We ran MACE-MPA-0 (machine-learned potential) on Ba2PtAl2 (space group R-3m) and found that its average volume per atom is 35.3 Å³ per atom.
When rhombohedral ThCdNAs (space group R-3m, rhombohedral) (+0.75% [11-20] uniaxial strain) is calculated with HSE06, the average volume per atom is 20.9 Å³ per atom.
We ran PET-OMat-S (machine-learned potential) on monoclinic FeCdSn2SbAs3 (space group Cm, monoclinic) (remark: not the ground state) and found that its average volume per atom is 28.7 Å³ per atom.
When Hf4Ru (space group I4/m) (at 6 GPa) is calculated with r2SCAN, the average volume per atom is 19.1 Å³ per atom.
When AgCNSe (space group Pnnm) is calculated with r2SCAN, the average volume per atom is 22.3 Å³ per atom.
When h-BN (+1.5% [1-100] uniaxial strain) is calculated with r2SCAN+rVV10, the average volume per atom is 8.9 Å³ per atom. As measured, unstrained BN (P63/mmc) has a volume of 9.04 Å³/atom (diffraction).
When rhombohedral sodium silver indium chloride NaAg2InCl6 (space group R3, rhombohedral) is calculated with PET-OMat-S (machine-learned potential), the average volume per atom is 25.4 Å³ per atom.
When trigonal LiFeO6Cl (space group P312, trigonal) is calculated with LDA+U, the average volume per atom is 9.2 Å³ per atom.
We ran r2SCAN on Zr4SnC2Sb (space group P-6m2) and found that its average volume per atom is 18.1 Å³ per atom.
When monoclinic ordered Hf0.5Ti0.5MoN (space group Pm, monoclinic) is calculated with PBEsol, the average volume per atom is 12.5 Å³ per atom.
We ran r2SCAN on monoclinic ordered Rb2Te0.5Se0.5S2 (space group Cm, monoclinic) and found that its average volume per atom is 32.2 Å³ per atom.
We ran HSE06 on orthorhombic vanadium chromium boride VCr3B2 (space group Fmm2, orthorhombic) and found that its average volume per atom is 9.3 Å³ per atom.
We ran HSE06 on tetragonal ordered Hf0.75Zr0.25GeSb (space group I4mm, tetragonal) (pressurized to 4 GPa) and found that its average volume per atom is 20.0 Å³ per atom.
When Sr4SbPBr2 (space group I-4m2) (at 2 GPa) is calculated with mBEEF, the average volume per atom is 32.9 Å³ per atom.
When rhombohedral ordered In0.4Al0.6P0.8Sb0.2 (space group R3m, rhombohedral) ((11-20)-plane biaxial strain: +1%) is calculated with r2SCAN+D3(BJ), the average volume per atom is 24.3 Å³ per atom.
We ran PET-MAD-S 1.6 (machine-learned potential) on hexagonal calcium gold arsenide CaAuAs (space group P63mc, hexagonal) (remark: doubtful) and found that its average volume per atom is 22.4 Å³ per atom.